{"compound": "chalcopyrite BeSiN₂", "system": "(110) plane strained biaxially by +2%", "experiment": "unstrained BeSiN2 (Pna21): volume 8.36 Å³/atom (diffraction)", "method": "PBEsol", "V/N [Å³ per atom]": 9}
{"compound": "HfPS", "space_group": "P4/nmm", "method": "SCAN", "remark": "doubtful: it includes the strain energy of another functional's geometry", "formation energy from the elements [eV atom⁻¹]": -1.3}
{"compound": "Ge₆S₂Te₃Se", "space_group": "Cm, monoclinic", "method": "EV93", "direction-averaged hole mass mh (harmonic mean) [mₑ]": 0.080}
{"compound": "Sn₃Ga₃Au₂CuZr₃", "space_group": "P-1, triclinic", "system": "(010) plane strained biaxially by -1%", "method": "r2SCAN", "cell parameter a [Å]": 5.777, "unit-cell edge length b [Å]": 6.073, "unit-cell parameter c [Å]": 7.235, "ρ_calc [g/cm³]": 9.621, "average nearest-neighbour interatomic distance [Å]": 2.857, "distance from gold to the closest atom in its first coordination shell [Å]": 2.876}
{"compound": "AuSn₃N", "space_group": "Pm-3m, cubic", "method": "PBEsol", "remark": "doubtful", "DOS near EF (about ±0.2 eV) [states/eV per atom]": 0.694}
{"compound": "AuNa₃Se₂", "space_group": "R-3c, rhombohedral", "method": "r2SCAN", "static k value": 8}
{"compound": "InB₃P₂As₂", "space_group": "Cm, monoclinic", "method": "PBEsol", "mean distance d_avg of the 4 nearest atoms from the B site [Å]": 2.079}
{"compound": "Ni₂Pt₇", "space_group": "P-31m, trigonal", "system": "at p = 5 GPa", "method": "r²SCAN+rVV10", "magnetic moment per atom [μ_B/atom]": 0.4}
{"compound": "ZrCd₂O₄", "space_group": "Pbam, orthorhombic", "system": "at the lattice parameters of Ca₂ZrO₄", "method": "M06", "calculated band-gap energy [eV]": 3.4}
{"compound": "BaMgPd2", "space_group": "R-3m", "method": "r²SCAN+rVV10+SOC", "V/N [Å³ per atom]": 25}
{"compound": "SnPb₃STe₃", "space_group": "R3m, rhombohedral", "system": "uniaxial ε_[0001] = +2%, ε⊥ = 0", "method": "PBEsol", "lowest optical phonon frequency at Γ (imaginary shown as negative) [cm⁻¹]": 30.14}
{"compound": "ceria (CeO₂)", "system": "(110) plane strained biaxially by -1.5%", "experiment": "unstrained CeO2 (Fm-3m): band gap 3.2 eV (bulk)", "method": "r²SCAN0+SOC", "calculated band-gap energy [eV]": 4.5}
{"compound": "SrClI", "space_group": "P4/nmm, tetragonal", "system": "at the lattice parameters of SrBrI", "method": "evGW0@r²SCAN", "calculated Eg^dir [eV]": 6.220}
{"compound": "Sr2SnSe3", "space_group": "P-3m1", "method": "LDA", "V/N [Å³ per atom]": 28}
{"compound": "Zn₃Hg₃S₅Se", "space_group": "P3m1, trigonal", "method": "PBEsol", "remark": "doubtful: the gap is so narrow that the bands may be inverted", "direction-averaged hole mass mh (harmonic mean) [mₑ]": 0.126}
{"compound": "SnGeSi₂O₈", "space_group": "Cmm2, orthorhombic", "method": "SCAN", "remark": "doubtful: it includes the strain energy of another functional's geometry", "formation energy from the elements [eV atom⁻¹]": -2.3}
{"compound": "PbSnHfBa₃O₉", "space_group": "P3m1, trigonal", "system": "at the lattice parameters of Ba₃HfTiSnO₉", "method": "PBEsol", "calculated band-gap energy [eV]": 2.4}
{"compound": "Bi₂MgO₆", "space_group": "P-31m, trigonal", "experiment": "Bi2MgO6 (trirutile, P42/mnm): band gap 1.66 eV (powder, UV-Vis diffuse reflectance)", "method": "HSE06", "calculated band-gap energy [eV]": 1.8}
{"compound": "AlScSi", "space_group": "I4₁md, tetragonal", "method": "HSE06", "remark": "doubtful: it includes the strain energy of another functional's geometry", "formation energy from the elements [eV atom⁻¹]": -0.5}
{"compound": "RhCo", "space_group": "Amm2, orthorhombic", "method": "r2SCAN", "DOS near EF (about ±0.2 eV) [states/eV per atom]": 0.887, "spin polarization near the Fermi level [%]": -38.77, "maximum spin magnetic moment on a single atom [μ_B]": 2.151}
{"compound": "Hg₄SSe₂Te", "space_group": "Cmmm, orthorhombic", "system": "at the lattice parameters of Eu₄SSe₂Te", "method": "SevenNet-l3i5 (machine-learned potential)", "remark": "without LO-TO splitting", "highest phonon wavenumber at q = 0 (without LO–TO splitting) [cm⁻¹]": 118}
{"compound": "Cd₈SeTe₇", "space_group": "P-4m2, tetragonal", "method": "evGW0@PBEsol", "calculated Eg^dir [eV]": 1.147}
{"compound": "Sn₄PbSeTe₄", "space_group": "I4mm, tetragonal", "method": "SG4", "V/N [Å³ per atom]": 30}
{"compound": "SiF₄", "space_group": "I-43m, cubic", "experiment": "density 2.18 g/cm³", "method": "HSE06+D3", "ρ_calc [g/cm³]": 2.166, "average nearest-neighbour interatomic distance [Å]": 1.564}